Calculated properties

Calculations on Na5Bi2 (R-3m, No. 166) with DFT-r2SCAN yield a theoretical band gap Eg of 0.00 eV.
With r2SCAN+rVV10, we obtain for NaBiPd2F8 (I422, No. 97) a theoretical band gap Eg of 1.33 eV.
With DFT-HSE06, we obtain for Na3Zr2Sn2N5 (P3m1, No. 156) a theoretical band gap Eg of 1.58 eV.
Calculations on PtBr4 (P2/c, No. 13) with DFT-HSE06 yield a theoretical band gap Eg of 1.85 eV.
With r2SCANh, we obtain for Cs3TaS4 (Pnma) a theoretical band gap Eg of 3.94 eV.
With DFT-HSE06, we obtain for CsLuSeBr2 (Pnma, No. 62) a theoretical band gap Eg of 3.84 eV.
With DFT-r2SCAN, we obtain for Ag3SCl (R3) a theoretical band gap Eg of 0.98 eV.
With r2SCAN+U, we obtain for Fe8O9 (P-3, No. 147) a theoretical band gap Eg of 1.25 eV.
With DFT-HSE06, we obtain for Rb2AgInBr6 (R-3) a theoretical band gap Eg of 2.32 eV.
With r2SCAN+rVV10, we obtain for Sn2(BF4)F3 (C2/m, No. 12) a theoretical band gap Eg of 3.90 eV.
Calculations on B2 NiGa with r2SCAN+rVV10 yield a theoretical band gap Eg of 0.00 eV.
Calculations on Li3LaO3 (R-3) with HSEsol yield a theoretical band gap Eg of 5.85 eV.
With r2SCAN+rVV10, we obtain for Ta3CN (Cmcm, No. 63) a theoretical band gap Eg of 0.00 eV.
With DFT-PBE, we obtain for LiZnH2(BH4) (Cc, No. 9) a theoretical band gap Eg of 3.96 eV.
Calculations on IrSBr (F-43m, No. 216) with DFT-PBE yield a theoretical band gap Eg of 0.94 eV.
With DFT-HSE06, we obtain for orthorhombic AgInS2 a theoretical band gap Eg of 1.61 eV. Measurements on it find a band gap of 1.98 eV (300 K, polarized electroreflectance).
Calculations on cubic perovskite CsYbF3 with PBE0 yield a theoretical band gap Eg of 2.56 eV.
With DFT-HSE06, we obtain for Ni3TeO6 (R3, No. 146) a theoretical band gap Eg of 3.20 eV. Experiment gives it a band gap of 2.6 eV (single crystal, optical transmittance).
With DD-RSH-CAM with spin-orbit coupling, we obtain for RaSr2SeBr4 (I4/mcm, No. 140) a theoretical band gap Eg of 4.70 eV.
With DFT-HSE06, we obtain for CsAg2PS4 (C2, No. 5) a theoretical band gap Eg of 2.74 eV.
With DFT-r2SCAN, we obtain for Sr2NiMoO6 (I4/m) a theoretical band gap Eg of 2.03 eV. Experimentally, Sr2NiMoO6 (I4/m) has a band gap of 2.1 eV (nanostructure, optical absorption).
Calculations on Rb2KAlP2 (Ibam, No. 72) with r2SCAN+rVV10 yield a theoretical band gap Eg of 1.24 eV.
Calculations on PbB2O3F2 (P21, No. 4) with DFT-HSE06 yield a theoretical band gap Eg of 6.06 eV.
With DFT-r2SCAN, we obtain for CsSrBr3 (Pnma, No. 62) a theoretical band gap Eg of 5.27 eV.
Calculations on PbO (Ibam, No. 72) with DFT-HSE06 yield a theoretical band gap Eg of 2.85 eV. Experimentally, PbO (litharge (α, tetragonal), P4/nmm) has a band gap of 1.9 eV.
Calculations on ZnTa2O6 (P312, No. 149) with G0W0 with spin-orbit coupling yield a theoretical band gap Eg of 4.73 eV. Experiment gives ZnTa2O6 (Pbcn) a band gap of 4.36 eV.
With DD-r2SCANH with spin-orbit coupling, we obtain for Li2PbGeS4 (I-42m, No. 121) a theoretical band gap Eg of 2.49 eV. As measured, it has a band gap of 2.41 eV (tetragonal).
With r2SCAN+rVV10, we obtain for TlCo2SbO6 (R-3) (no spin) a theoretical band gap Eg of 1.27 eV.
Calculations on Rb4Cu4Br11 (P4/mmm, No. 123) with r2SCAN+rVV10 yield a theoretical band gap Eg of 0.00 eV.
With r2SCANh, we obtain for NaBiMo2O8 (I-4) a theoretical band gap Eg of 3.61 eV.
With DFT-HSE06, we obtain for NaTl4O2I (I4/mcm, No. 140) a theoretical band gap Eg of 1.20 eV.
With DFT-r2SCAN, we obtain for PbGe(AsO4)2 (C2/m, No. 12) a theoretical band gap Eg of 3.90 eV.